Simulation summary

CuPt-ordered In0.5Ga0.5Sb (R3m), +0.75% biaxial strain in the (0001) plane by PET-OMat-S (machine-learned potential) -> softest optical mode frequency at q = 0 (negative if unstable) 29.29 cm^-1
Cd4S2SeTe (Pmmm) by PBEsol -> volume 22.1 Å^3/atom
TaSi3Ge4 (P-43m) by r2SCAN+rVV10 -> volume 22.6 Å^3/atom
GaP (P63/mmc) by LDA -> elastic stiffness constant C33 17.64 GPa, elastic stiffness constant C44 3.08 GPa, Hill-averaged Poisson ratio 0.311 [lab value: GaP (F-43m): Poisson's ratio 0.31 (single crystal)]
AgCu3Ru2S6 (C2/m) by PBE -> volume 19.8 Å^3/atom
CdPd2Li (Fm-3m) by PET-MAD-S 1.6 (machine-learned potential) (remark: without LO-TO splitting) -> highest optical phonon frequency at Γ 328 cm^-1
ordered Ba0.5Ca0.5Sb2 (Pm) by PBEsol -> formation enthalpy -0.68 eV per atom
löllingite (FeAs2) by HSE06 -> calculated band gap 1.48 eV [lab value: band gap 0.22 eV]
Zn9Co2K (P6/mmm), at 3 GPa by PBEsol (remark: doubtful: the cell's symmetry or starting geometry may have kept it from a lower structure) -> density of states within about 0.4 eV of the Fermi energy 0.543 states/eV per atom
perovskite RbMnF3 (Pm-3m) by r2SCAN -> Debye temperature from elastic constants 375.0 K [lab value: Debye temperature 386 K (single crystal, from elastic constants, from single-crystal elastic constants)]
ScAlN2 (P4/mmm) by PET-MAD-S 1.6+D3(BJ) (machine-learned potential) -> formation enthalpy -1.75 eV per atom
ZrSiC2 (P3m1) by PBE (remark: doubtful) -> c 11.13 Å
Ga3P2Sb (Imm2) by PBE -> formation enthalpy -0.29 eV per atom
ordered GaP0.5Sb0.5 (Pmm2) by WC (remark: doubtful: it includes the strain energy of another functional's geometry) -> ΔE relative to the P-4m2 ordered structure (33% unlike pairs) -0.022 meV atom⁻¹
InScBN3 (P3m1) by PET-MAD-S 1.6 (machine-learned potential) (remark: without LO-TO splitting) -> highest optical phonon frequency at Γ 684 cm^-1
Ag2K2SeTe (P4mm), +2% biaxial strain in the (001) plane, other dimensions held by PBEsol (remark: without LO-TO splitting) -> highest optical phonon frequency at Γ 133 cm^-1
Al2LuYO6 (P-3m1), +1.6% biaxial strain in the (10-10) plane, other dimensions held by PBE -> average electron effective mass 0.37 m₀
Fe16Nb6Si7 (Fm-3m) by PBE -> formation enthalpy -0.44 eV per atom
AlGaO3 (R3c), +1% biaxial strain in the (0001) plane by PBE -> average electron effective mass 0.34 m₀
ordered Zr0.5Hf0.5Cl3 (P-31m) by rev-vdW-DF2 (remark: doubtful) -> density of states within about 0.2 eV of the Fermi energy 0.280 states/eV per atom
Ni3PtGe2Si2 (Pm), -1.5% uniaxial strain along [001] by PBE -> density of states within about 0.2 eV of the Fermi energy 0.321 states/eV per atom, strain energy Es 1.286 meV atom⁻¹, uniaxial stress σ (positive in tension) -2.002 GPa
TiTaAg2 (P4/mmm) by PET-OMat-S (machine-learned potential) -> softest optical mode frequency at q = 0 (negative if unstable) 89.75 cm^-1
InSbPAs (Pmm2), -1.5% biaxial strain in the (010) plane by PBEsol -> a-axis length 3.921 Å, lattice parameter b 5.583 Å, c 4.007 Å, ρ 6.484 g/cm³, mean nearest-neighbor separation 2.729 Å, shortest P–neighbor distance in the first coordination shell 2.750 Å
Sn2Au2CuAg (Immm) by PBE -> distance from tin to the furthest atom in its first coordination sphere 3.094 Å
SrZrO2S (P4/mmm) by MACE-MPA-0 (machine-learned potential) -> volume 18.1 Å^3/atom
Al2CdCGe (P3m1) by TPSS -> density of states within about 0.2 eV of the Fermi energy 0.295 states/eV per atom
TiZrSiGe (Pm), at 12 GPa by MS2 -> density of states within about 0.2 eV of the Fermi energy 0.448 states/eV per atom
CuAl2 (P4/mmm), at 9 GPa by PBEsol -> volume 14.7 Å^3/atom [lab value: CuAl2 (I4/mcm) at ambient pressure: volume 14.96 Å³/atom (diffraction)]
Si5P6O25 (R-3), +3.6% biaxial strain in the (0001) plane, other dimensions held by PBE -> mean nearest-neighbor separation 1.575 Å, shortest Si–neighbor distance in the first coordination shell 1.606 Å, distance from silicon to the furthest atom in its first coordination sphere 1.812 Å
C14 Laves phase TiFe2 (P63/mmc), -1.6% biaxial strain in the (0001) plane by LDA -> volume 11.3 Å^3/atom [lab value: unstrained TiFe2 (P63/mmc): volume 12.89 Å³/atom (diffraction)]
CrAg5Si2O8 (C2) by PBE+U -> a-axis length 7.511 Å, lattice parameter b 8.837 Å, c 6.930 Å, cell angle beta (conventional cell) 90.30 degrees
Mn2BaP2 (I4/mmm) by r2SCAN (remark: doubtful: it includes the strain energy of another functional's geometry) -> formation enthalpy -0.80 eV per atom